Computed values

| compound | space group | theory | result | experiment |
|---|---|---|---|---|
| AlGa<sub>3</sub>Cu<sub>4</sub>Sr<sub>2</sub> | P-4m2 | r2SCAN | interband contribution to ε<sub>2</sub> at 3 eV 5.4; interband contribution to ε<sub>2</sub> at 5 eV 5.6 | - |
| Ag<sub>3</sub>CuSc<sub>2</sub> | P4mm | r2SCAN | reflectivity for light of wavelength 450 nm 42 %; reflectivity for light of wavelength 550 nm 55 %; reflectivity for light of wavelength 633 nm 47 %; reflectivity for light of wavelength 650 nm 47 % | - |
| SnAu | Fddd | r2SCAN | volume per atom 22.4 A^3/atom | SnAu (P63/mmc): volume = 22.35 Å³/atom (diffraction) |
| CoC<sub>4</sub>O<sub>4</sub>·4H<sub>2</sub>O | C2/c | r2SCAN+U+rVV10 | conduction-band density-of-states effective mass 5.4 mₑ; effective conduction band density of states (300 K) 3.2e+20 cm^-3; energy separation to the next conduction band of the same spin 0.08 eV; hole mass 2.2 mₑ; hole DOS effective mass 2.8 mₑ; effective density of states in the valence band at 300 K 1.2e+20 cm^-3 | - |
| Ga<sub>3</sub>Au<sub>4</sub>La<sub>2</sub>Si | P-4m2 | r2SCAN | bulk elastic modulus 104 GPa | - |
| RbTlNiBr6 | P312 | r2SCAN+U+rVV10 | 4p-projected electron count per Rb site in the occupied bands 6.0; Rb 4p-band center vs. VBM (occupied states) -9.22 eV; 6s-projected electron count per Tl site in the occupied bands 1.1; Tl 6s-band center vs. VBM (occupied states) -5.62 eV; 6p-projected electron count per Tl site in the occupied bands 1.4; 3d-projected electron count per Ni site in the occupied bands 8.3 | - |
| PtTa<sub>2</sub>Se<sub>2</sub>S<sub>4</sub> | C2/m | r2SCAN+rVV10 | optical dielectric constant (real part, 633 nm) 11; imaginary part of the dielectric function at 633 nm 4.1 | - |
| CrKTeO<sub>6</sub> | P312 | r2SCAN | volume per atom 14.8 A^3/atom | - |
| MgBa<sub>2</sub>Te<sub>3</sub>O<sub>12</sub> | R-3m | HSE06 | calculated min. direct gap 3.92 eV; calculated band-gap energy (incl. SOC) 3.54 eV; calculated direct gap E<sub>g</sub>,dir with spin-orbit coupling included 3.91 eV | - |
| C<sub>8</sub>H<sub>6</sub>F<sub>3</sub>NO | P-1 | r2SCAN+rVV10 shifted to the HSE06 gap | long-wavelength refractive index 1.72; electronic contribution to the dielectric constant 2.95; n at 589 nm 1.76; long-wavelength birefringence 0.361; Δn(589 nm) 0.409; Abbe coefficient 22 | - |
| Nb2WSe2S4 | Cm | r2SCAN+rVV10 | net spin moment μ<sub>S</sub> from a spin-orbit calculation 0.27 μB per formula unit | - |
| Fe<sub>2</sub>Y<sub>5</sub>B<sub>6</sub> | R-3m | r2SCAN | maximum sphere-projected spin moment 1.51 Bohr magnetons | - |